SnGaAg₂Sr(010) surface (Imm2), film thickness 9.0 Å by BLYP -> electronic DOS in a window of about ±0.2 eV centered on the Fermi energy 0.565 states/eV per atom
Ir₃VCa₂(101̄0) surface (P6₃/mmc), film thickness 9.5 Å by vdW-DF-cx -> electronic DOS in a window of about ±0.2 eV centered on the Fermi energy 0.638 states/eV per atom
RhZrAs(010) surface (Pnma), film thickness 7.8 Å by r2SCAN+D3(BJ)+SOC -> electronic DOS in a window of about ±0.2 eV centered on the Fermi energy 0.531 states/eV per atom
Pd₂YSb (P6₃/mmc) by HSE06 -> electronic DOS in a window of about ±0.2 eV centered on the Fermi energy 0.452 states/eV per atom
Heusler SnPd₂Sc(110) surface, film thickness 11.5 Å by LDA -> electronic DOS in a window of about ±0.2 eV centered on the Fermi energy 0.487 states/eV per atom
Ga₂Cu₂Y(100) surface (P4/nmm), film thickness 4.0 Å by LDA -> electronic DOS in a window of about ±0.2 eV centered on the Fermi energy 0.707 states/eV per atom
GaEr (Cmcm) by SCAN+rVV10 -> electronic DOS in a window of about ±0.2 eV centered on the Fermi energy 1.021 states/eV per atom, average Fermi velocity 2.123 10⁵ m/s, spin polarisation in the vicinity of the Fermi level -24.38 %, largest atomic spin magnetic moment 3.156 μ_B [experimental value: ordered moment 8.7 μB (for Er, 3 K, high-resolution neutron powder diffraction)]
TaHf₂Se₄Te₂ (C2/m), isolated sheet, 2L by r2SCAN+D3(BJ) -> electronic DOS in a window of about ±0.2 eV centered on the Fermi energy 0.347 states/eV per atom